Computed values

GAM run on monoclinic C4HfSi4Sn (space group #8), biaxial ε∥ = +1.5%, (001) plane finished: cell volume per atom = 13.6 Å³ per atom
OFR2 run on tetragonal Fe2MnNi (space group #123), (001) biaxial strain, ε∥ = +1.6%, ε⊥ = 0 (remark: doubtful) finished: density of electronic states g(E) within roughly 0.2 eV on either side of the Fermi level = 0.880 states/eV per atom, Fermi velocity averaged over the Fermi surface = 3.438 10⁵ m/s, spin polarization near EF = 12.75 %, largest local spin magnetic moment μ_spin = 2.234 μB
SG4 run on TaNi3AlGa (space group Pmma) (remark: doubtful: it includes the strain energy of another functional's geometry) finished: energy relative to the Pmmm ordering = 0.895 meV per atom
HSE06 run on Mo2RhNi (space group P4/mmm) finished: θD from elastic constants = 493.2 K
WC run on CuBiO2 (space group P21/m) finished: calculated smallest valence-to-conduction band gap at the same k-point = 1.136 eV
PBEsol run on SnGe (space group C2/m), +0.8% biaxial strain in the (001) plane finished: density of electronic states g(E) within roughly 0.2 eV on either side of the Fermi level = 0.044 states/eV per atom, energy relative to the unstrained structure = 0.950 meV per atom, direction-averaged in-plane stress σip (positive for tension) = 0.750 GPa
mBEEF run on PdCo2Si4 (space group R-3m) finished: density of electronic states g(E) within roughly 0.2 eV on either side of the Fermi level = 0.448 states/eV per atom
PET-OMat-S (machine-learned potential) run on orthorhombic AsLa2Se (space group #69) finished: cell volume per atom = 29.1 Å³ per atom
PBEsol run on tetragonal BaGe2Mn2 (space group #139), biaxial ε∥ = +1%, (001) plane finished: lattice parameter along the a axis = 4.069 Å, c-axis lattice parameter = 12.26 Å, mass density = 6.425 g/cm³, mean NN distance = 2.598 Å, minimum distance from Ge to its nearest neighbors = 2.400 Å, maximum first-shell bond length around germanium = 2.400 Å; vs measured: unstrained BaGe2Mn2 (I4/mmm): a = 4.47, c = 10.99 Å
HSE06 run on Bi2O3 (space group P31c) finished: calculated electronic band gap = 2.45 eV; vs measured: Bi2O3 (α, monoclinic, P21/c): band gap 2.85 eV
PET-OMat-S (machine-learned potential) run on monoclinic Ag2CoSn4 (space group #12) finished: bulk modulus = 70 GPa
AM05 run on trigonal CdSe (space group #152) finished: density of electronic states g(E) within roughly 0.2 eV on either side of the Fermi level = 0.008 states/eV per atom
PBEsol run on orthorhombic CoGeSiY (space group #63) finished: cell volume per atom = 16.4 Å³ per atom
r2SCAN run on orthorhombic CoMn2Si3 (space group #65), uniaxially strained by +4.5% along [100], zero transverse strain (remark: doubtful) finished: energy relative to the unstrained structure = 23.93 meV per atom
r2SCAN+D3(BJ) run on orthorhombic Se5Ta2 (space group #59) finished: calculated smallest valence-to-conduction band gap at the same k-point = 1.089 eV
r2SCAN+D3(BJ) run on monoclinic Se4Te3 (space group #12) finished: minimum distance from Se to its nearest neighbors = 2.476 Å, maximum first-shell bond length around selenium = 2.880 Å